Simulation summary

When the HfTiNi2 (010) surface [P2_1/m] (4.0 Å thick film) is calculated with HSE06, the electronic density of states near the Fermi level (within about 0.2 eV) is 0.735 states/eV per atom.
We ran PBEsol on the (100) surface of CsAg3Se2 [C2/m] (7.6 Å film) and found that its conduction band minimum below the vacuum level is 3.24 eV.
When the BaSrPtGe (11-20) surface [R3m] (4.4 Å thick film) is calculated with HSE06, the calculated band gap E_g is 0.00 eV.
We ran PBEsol on K3ZrTa2O9 [P-3m1] and found that its electronic density of states near the Fermi level (within about 0.4 eV) is 0.398 states/eV per atom.
We ran optB86b-vdW on a (11-20) film of InAu2SbBi2 (about 9 Å thick (on the ordered crystal's own axes), with Sn for the outermost In) and found that its electronic density of states near the Fermi level (within about 0.2 eV) is 0.470 states/eV per atom.
We ran r2SCAN on the ZrPd2Cu (100) surface [I4/mmm] (7.9 Å thick film) and found that its electronic density of states near the Fermi level (within about 0.2 eV) is 0.885 states/eV per atom.
When the MnIr4 (110) surface [I4/m] (8.5 Å thick film) is calculated with PBEsol+SOC (remark: not the ground state), the magnetic moment per atom is 0.64 μB/atom.
We ran PET-OMat-S (machine-learned potential) on the (010) surface of In2Al3P4Sb [Cm] (6.1 Å film) and found that its surface energy σ is 0.66 J m-2.
We ran HLE17 on the Ag3Sn4 (001) surface [C2/m] (16.6 Å thick film) (remark: doubtful) and found that its electronic density of states near the Fermi level (within about 0.2 eV) is 0.397 states/eV per atom.
We ran r2SCAN on the Ta3Cu2Al3 (11-20) surface [P3m1] (8.7 Å thick film) and found that its work function is 4.35 eV.
We ran SevenNet-0+D3(BJ) (machine-learned potential) on a 2D slab of LaH2I [R-3m] (1-layer slab) and found that its ΔH_f is -1.14 eV/atom.
We ran rMS-RPBEl on a neutral Ag vacancy defect (VAg) (site 2 of 2) in PdAuAg6 [P-6m2] (vs. pure elements, 24 atoms/cell) (remark: doubtful: it includes the strain energy of another functional's geometry) and found that its formation energy is 1.07 eV.
We ran r²SCAN+D3(BJ)+SOC on the InAlPSb (11-20) surface [P3m1] (6.3 Å thick film) (remark: doubtful: it includes the strain energy of another functional's geometry) and found that its surface energy σ is 0.64 J m-2.
When BaLa2O2 [I4/mmm] is calculated with r2SCAN, the length of lattice vector a is 4.184 angstrom, the cell length c is 19.83 angstrom, the density ρ is 4.277 g/cm^3, the average nearest-neighbor distance is 2.744 angstrom and the shortest nearest-neighbor distance is 2.384 angstrom.
When Ga substituting for Cu (GaCu) in wurtzite-stannite MgCu2SiS4 (25% Ga doping) is calculated with DD-RSH-CAM, the calculated widest band gap in the vicinity of the Fermi level is 2.733 eV and the calculated HOMO-LUMO gap is 2.733 eV. In the lab, undoped MgCu2SiS4 (Pmn21) shows a band gap of 3.2 eV (powder, UV/Vis/NIR diffuse reflectance).
When the Ti2Mo3Si3 (010) surface [Ibam] (9.7 Å thick film) is calculated with r2SCAN, the electronic density of states near the Fermi level (within about 0.2 eV) is 0.680 states/eV per atom.
We ran r2SCAN on the SrCu2SiS4 (100) surface [I-42m] (12.3 Å thick film) and found that its conduction band minimum below the vacuum level is 3.11 eV.
When the NbRhAu (110) surface [I4mm] (4.7 Å thick film) is calculated with MGGAC, the electronic density of states near the Fermi level (within about 0.2 eV) is 0.784 states/eV per atom.
When the Co4Pt (110) surface [I4/m] (4.0 Å thick film) is calculated with PBEsol, the average nearest-neighbor distance is 2.370 angstrom, the z_max − z_min of the slab's atomic positions is 2.938 angstrom and the shortest nearest-neighbor distance is 2.340 angstrom.
When Mg2ZnCoF8 [P-1] is calculated with r2SCAN, the density ρ is 4.033 g/cm^3, the average nearest-neighbor distance is 1.984 angstrom, the length of lattice vector a is 4.658 angstrom, the b is 5.576 angstrom, the cell length c is 5.576 angstrom and the avg. distance from Mg to its 6 NNs is 1.984 angstrom.
When the MoRhP (010) surface [Pnma] (7.8 Å thick film) is calculated with r2SCAN, the electronic density of states near the Fermi level (within about 0.2 eV) is 0.917 states/eV per atom.
We ran SevenNet-0 (machine-learned potential) on a neutral Ti-on-Hg antisite (TiHg) in TiHg2Cd [P4/mmm] (vs. pure elements, 32 atoms/cell) and found that its formation energy is -0.12 eV.
We ran SOGGA11 on MgLaSn [Fmmm] and found that its volume is 29.9 Å³ per atom.
When CaLa3Pt2 [Pmc21] is calculated with SG4 (remark: doubtful: it includes the strain energy of another functional's geometry), the ΔH_f is -0.71 eV/atom.